DFT results

Rb2K12Se7 [R-3]
functional: DFT-r2SCAN
cell volume per atom: 38.6 Å³/atom

Ca3MoO6 [R-3]
functional: DFT-r2SCAN
cell volume per atom: 13.8 Å³/atom

Sc2SiCl2 [R-3m]
functional: r2SCAN+D4
cell volume per atom: 22.2 Å³/atom

AgCuSnTe3 [Cc]
functional: r2SCAN+rVV10
cell volume per atom: 30.5 Å³/atom

ZnTaO3 [P-31m]
functional: DFT-r2SCAN
cell volume per atom: 15.6 Å³/atom

CdAlAsSe [R3m]
functional: HSE06+D3
cell volume per atom: 24.5 Å³/atom

SrCa3O4 [Pm-3m]
functional: r2SCAN0
cell volume per atom: 14.6 Å³/atom

Li2WO4 (lithium tungsten oxide) [Fd-3m]
functional: DFT-HSE06
cell volume per atom: 10.9 Å³/atom
measured: Li2WO4 (C2/c): volume = 10.36 Å³/atom (diffraction)

Dy2NiTcO6 [P21/c]
functional: r2SCAN+U
cell volume per atom: 11.4 Å³/atom

Be2Sn2As3P [C2]
functional: DFT-r2SCAN
cell volume per atom: 21.6 Å³/atom

TmZnAsO [P4/nmm]
functional: DFT-r2SCAN
cell volume per atom: 16.6 Å³/atom

Nd3SbO3 [C2/m]
functional: r2SCAN+rVV10
cell volume per atom: 20.8 Å³/atom

holmium orthoaluminate perovskite
functional: DFT-r2SCAN
cell volume per atom: 10.1 Å³/atom
measured: volume = 10.17 Å³/atom (diffraction)

Cu2ZnGeTe2Se2 [C2]
functional: r2SCAN+rVV10
cell volume per atom: 24.0 Å³/atom

HoFe2B2 [I4/mmm]
functional: DFT-r2SCAN
cell volume per atom: 11.6 Å³/atom

TaNb4C4 [I4/m]
functional: DFT-r2SCAN
cell volume per atom: 12.3 Å³/atom

Y2AsO [R-3m]
functional: DFT-r2SCAN
cell volume per atom: 18.9 Å³/atom

CsCu3TiSe4 [P2_1/m]
functional: DFT-r2SCAN
cell volume per atom: 25.0 Å³/atom

Ac2Zn2Te [R-3m]
functional: r2SCAN+rVV10
cell volume per atom: 30.2 Å³/atom

Ba2CaRh [Immm]
functional: r2SCAN+rVV10
cell volume per atom: 41.7 Å³/atom

Hf2TiO6 [P4_2/mnm]
functional: r2SCAN0
cell volume per atom: 11.7 Å³/atom

Mn3V2Si3O12 [Ia-3d]
functional: r2SCAN+U
cell volume per atom: 10.4 Å³/atom
measured: volume = 10.35 Å³/atom (diffraction)

Sc2N [R-3m]
functional: DFT-r2SCAN
cell volume per atom: 16.0 Å³/atom

vanadium(IV) oxide(M), no spin
functional: DFT-r2SCAN
cell volume per atom: 9.7 Å³/atom
measured: VO2 (P21/c): volume = 9.79 Å³/atom (diffraction)

Mg2ZrIn4 [I4/mmm]
functional: DFT-r2SCAN
cell volume per atom: 22.9 Å³/atom

TiNi2 [Fd-3m]
functional: DFT-r2SCAN
cell volume per atom: 12.2 Å³/atom

Sc5S6 [C2/m]
functional: DFT-r2SCAN
cell volume per atom: 19.0 Å³/atom

SnSbTe3 [R3m]
functional: r2SCAN+rVV10
cell volume per atom: 32.1 Å³/atom

La2CdN [Cmcm]
functional: DFT-r2SCAN
cell volume per atom: 24.1 Å³/atom

Ir2Si3 [P6_3/mmc]
functional: DFT-r2SCAN
cell volume per atom: 15.2 Å³/atom

BaPt2Sn2 [P2_1/m]
functional: DFT-r2SCAN
cell volume per atom: 24.3 Å³/atom

CaZn(CO3)2 [R-3]
functional: DFT-r2SCAN
cell volume per atom: 10.7 Å³/atom